First-principles data

TaVS5 (Pm) | SCAN | density of states within about 0.2 eV of the Fermi level: 0.402 states/eV per atom
beta-Co | PBEsol | density of states within about 0.2 eV of the Fermi level: 1.127 states/eV per atom | mean Fermi velocity: 3.812 10⁵ m/s | spin polarisation near the Fermi level: -73.46 % | shear modulus (Hill average): 118.2 GPa | Young's modulus (Hill average): 305.3 GPa | elastic constant C11: 338.8 GPa [experimental value: Young's modulus = 199.7 GPa (β (fcc), 298 K), C11 = 225 GPa (298 K); Co (P63/mmc): shear modulus = 80 GPa (298 K)]